DFT results

Zn3Ga2Se6 (space group R3), neutral Ga vacancy defect (Vac_Ga) (site 1 of 2), supercell of 44 atoms / TASK (remark: doubtful: the moment doesn't fit the electron count, so bands are partly filled on this k-mesh) / net spin moment of the cell: 2.75 μB / largest spin moment on one atom: 0.269 μB
Ag3SbTe4 (space group C2/m), Te-site As (As_Te) (next to 4 Ag and 2 Sb), site fraction 1/12 / SCAN+rVV10 / density of states within about 0.4 eV of the Fermi level: 0.429 states/eV per atom
Ti5Fe4Ga (space group P4/mmm) / r²SCAN-L / density of states within about 0.2 eV of the Fermi level: 0.575 states/eV per atom
HfZrTi4N6 (space group P3m1), N-site F (F_N) (site 2 of 6), site fraction 1/24 / SevenNet-0 (machine-learned potential) / substitution energy: 0.26 eV
YRuSi (space group P4/nmm) / HSE (remark: doubtful: it includes the strain energy of another functional's geometry) / formation energy: -1.00 eV/atom
Hf2PdZnGe2 (space group Pmc21), Al substituting for Zn, 1 in 4 / HSE / substitution energy: -0.34 eV
CsHgTlCl6 (space group P312) / HSE / volume: 35.8 Å³/atom
MgLaGa2Al (space group I-4m2) / r²SCAN+SOC / density of states within about 0.4 eV of the Fermi level: 0.409 states/eV per atom
In4Al3PAs6 (space group R3m), In-site Ti (Ti_In) (site 1 of 4), site fraction 1/12 / HSE / theoretical gap between filled and empty levels: 1.280 eV / net spin moment of the cell: 1 μB / largest spin moment on one atom: 0.871 μB
CaPdAgZn (space group R3m) / PET-OMAD-S (machine-learned potential) / shear modulus (Hill average): 25.13 GPa / Young's modulus (Hill average): 65.03 GPa / elastic constant C11: 124.8 GPa / elastic constant C12: 60.36 GPa / elastic constant C13: 24.88 GPa / elastic constant C33: 57.16 GPa
GeSi5 (space group P2), neutral Ge vacancy defect (Vac_Ge), 48-atom cell, Ge-rich growth conditions / SCAN (remark: doubtful: it includes the strain energy of another functional's geometry) / formation energy: 4.09 eV
LaPt2Zn2(100) surface (space group I4/mmm), film thickness 4.0 Å / HSE / work function: 3.69 eV
cotunnite hafnia / GGA-PBEsol / volume: 9.7 Å³/atom; vs experiment: HfO2 (P21/c): volume 11.53 Å³/atom (diffraction)
NbPdSi(110) surface (space group Pnma), film thickness 6.5 Å / HISS / work function: 4.19 eV
Pd2Sn3 (space group P6_3/mmc) / HSE / theoretical band gap: 0.00 eV
BaAu2InBi(100) surface (space group I-4m2), film thickness 7.0 Å / r²SCAN / mean distance to the nearest neighbour: 2.941 Å / distance between the film's outermost nuclei: 5.274 Å / shortest distance between two atoms: 2.718 Å
W2Mo5 (space group I4/mmm), neutral Mo vacancy defect (Vac_Mo) (next to 4 Mo and 4 W), supercell of 35 atoms / HSE / density of states within about 0.4 eV of the Fermi level: 0.442 states/eV per atom
Y2ScGa6 (space group P6/mmm) / HSE / density of states within about 0.2 eV of the Fermi level: 0.369 states/eV per atom
Fe3Si4(010) surface (space group C2/m), film thickness 9.0 Å / MS1 (remark: doubtful: it includes the strain energy of another functional's geometry) / surface energy: 1.90 J/m2
BaRuRhP2(100) surface (space group I-4m2), film thickness 7.9 Å / TASK / work function: 3.69 eV
Sc3PdGa5 (space group P31m), neutral interstitial Ga (Ga_i), supercell of 27 atoms / GGA-PBEsol / density of states within about 0.4 eV of the Fermi level: 0.385 states/eV per atom
Pd3Sn (space group I4/mmm), neutral H at an interstitial site (H_i), supercell of 32 atoms / r²SCAN+SOC / density of states within about 0.4 eV of the Fermi level: 0.357 states/eV per atom
Fe2CoGe(110) surface (space group F-43m), film thickness 6.0 Å / r²SCAN / mean distance to the nearest neighbour: 2.429 Å / distance between the film's outermost nuclei: 4.319 Å / shortest distance between two atoms: 2.417 Å
La8Sb4AsS3 (space group C2/m) / MACE-MPA-0 (machine-learned potential) / bulk modulus: 59 GPa